In5As4Sb (I-4m2, tetragonal); WC; mean atomic volume 29.8 Å³ per atom
HfNiCuIn (F-43m); PBEsol; mean atomic volume 15.3 Å³ per atom
SnSTe (C2/m, monoclinic); r2SCAN+rVV10; mean atomic volume 28.7 Å³ per atom
Cs2InAs (Amm2, orthorhombic); PBEsol; mean atomic volume 41.9 Å³ per atom
IrPdHf2 (Fm-3m, cubic); r2SCAN+rVV10; mean atomic volume 17.5 Å³ per atom
Nb2GaC MAX phase (P63/mmc, hexagonal), biaxially strained by +0.75% in the (0001) plane; HISS; mean atomic volume 14.3 Å³ per atom
In2SeCl4 (I4/mmm, tetragonal); PBEsol; mean atomic volume 29.3 Å³ per atom
tetragonal AgInSe2, -4.5% uniaxial deformation along [110]; r2SCAN; mean atomic volume 27.7 Å³ per atom; vs observed: unstrained AgInSe2 (I-42d): volume 27.27 Å³/atom (diffraction)